First-principles data

tetragonal ZrMoRu2N2 (space group P4mm, no. 99), at 2 GPa by PBE -> average DOS within approximately ±0.2 eV of the Fermi level 0.772 states/eV per atom
rhombohedral ordered InP0.5Sb0.5 (space group R3m, no. 160), at 2 GPa by PBE (remark: doubtful) -> average DOS within approximately ±0.2 eV of the Fermi level 0.051 states/eV per atom
RuPdGeSi (space group P4mm) by PBE -> average DOS within approximately ±0.2 eV of the Fermi level 0.375 states/eV per atom, mean magnitude of the group velocity on the Fermi surface 4.185 10⁵ m/s
orthorhombic ordered W0.5Mo0.5 (space group Cmmm, no. 65), -1.5% biaxial strain in the (010) plane by PW91 -> average DOS within approximately ±0.2 eV of the Fermi level 0.542 states/eV per atom, mean magnitude of the group velocity on the Fermi surface 7.499 10⁵ m/s, mean in-plane normal stress in the tension-positive convention -7.601 GPa
B1 AgF by LDA (remark: doubtful) -> average DOS within approximately ±0.2 eV of the Fermi level 0.257 states/eV per atom
tetragonal FeSe (space group P4/nmm, no. 129) by r2SCAN+rVV10 (remark: doubtful) -> average DOS within approximately ±0.2 eV of the Fermi level 0.666 states/eV per atom, mean magnitude of the group velocity on the Fermi surface 2.631 10⁵ m/s
hexagonal ZnSnN2 (space group P-6m2, no. 187) by LDA -> average DOS within approximately ±0.2 eV of the Fermi level 0.288 states/eV per atom
tetragonal MoO2Se (space group P4/mmm, no. 123), at 10 GPa by revTPSS (remark: doubtful) -> average DOS within approximately ±0.2 eV of the Fermi level 0.151 states/eV per atom, mean magnitude of the group velocity on the Fermi surface 4.853 10⁵ m/s
tetragonal LaMn2Si2 (space group I4/mmm, no. 139), -1.5% biaxial strain in the (001) plane by PBEsol -> average DOS within approximately ±0.2 eV of the Fermi level 0.577 states/eV per atom, spin polarization P close to the Fermi level 7.29 %, largest local magnetic moment (spin contribution) 1.723 μ_B, E_strained − E_unstrained 4.919 meV per atom, mean in-plane normal stress in the tension-positive convention -3.029 GPa [lab value: unstrained LaMn2Si2 (I4/mmm): ordered moment = 2.74 μB (for Mn, 4.2 K, neutron powder diffraction)]
rhombohedral BiRuLa2O6 (space group R3, no. 146) by vdW-DF-C09 (remark: doubtful: it relaxed to a cell whose proportions differ from the given one's by over 8%) -> average DOS within approximately ±0.2 eV of the Fermi level 0.361 states/eV per atom, spin polarization P close to the Fermi level -93.08 %, largest local magnetic moment (spin contribution) 0.738 μ_B
orthorhombic Na3Sb (space group Pmm2, no. 25), on the lattice of Ag3Sb by PBEsol+D3(BJ) (remark: doubtful) -> average DOS within approximately ±0.2 eV of the Fermi level 0.257 states/eV per atom
3R-NbSe2, -4.5% biaxial strain in the (0001) plane, other dimensions held by AM05 -> average DOS within approximately ±0.2 eV of the Fermi level 0.815 states/eV per atom, mean magnitude of the group velocity on the Fermi surface 2.612 10⁵ m/s
NiCoIrAl3 (space group P4mm) by PBE -> average DOS within approximately ±0.2 eV of the Fermi level 0.372 states/eV per atom, spin polarization P close to the Fermi level 24.62 %, largest local magnetic moment (spin contribution) 0.551 μ_B
rutile VO2, at 10 GPa by revTPSS -> average DOS within approximately ±0.2 eV of the Fermi level 0.805 states/eV per atom
rhombohedral Ti4CrFe2Pt (space group R3m, no. 160), on the lattice of Ti4CrFe2Ni by PBEsol (remark: doubtful) -> average DOS within approximately ±0.2 eV of the Fermi level 0.339 states/eV per atom
orthorhombic Ag2CuSn (space group Pmn2_1, no. 31), at 10 GPa by PW91 -> average DOS within approximately ±0.2 eV of the Fermi level 0.233 states/eV per atom